Computed values

Formula, Space group, measured, Functional, Cell volume per atom [Å3/atom]
Mg₂Ir₃Si, "R3̄m, #166", -, r2SCAN, 15.5
AcInPuO6, P-31c, -, r2SCAN+U, 16.1
Zr₅Ti₄Ir₄, "I4/m, #87", -, r2SCAN, 18.8
La2NTe, Cccm, -, r2SCAN+rVV10, 28.4
Ag₃PtBr₆F₂, "C2/m, #12", -, r2SCAN+rVV10, 23.2
CsTlNbBr₆, "C2/c, #15", -, r2SCAN+rVV10, 37.3
CoGeSe, "P2₁, #4", -, r2SCAN, 15.8
NaMn3V4O12, C2/m, -, r2SCAN+U, 9.9
Na₃LaEr₂S₆, "C2/m, #12", -, r2SCAN, 23.3
C₆H₁₅ClN₂S, "P1̄, #2", "volume = 9.73 Å³/atom (292 K, diffraction)", r2SCAN+rVV10, 9.1
La₂NiGa₆, "Fm3̄m, #225", -, r2SCAN, 19.6
Y₄Ga₂O, "I4/mmm, #139", -, r2SCAN, 23.1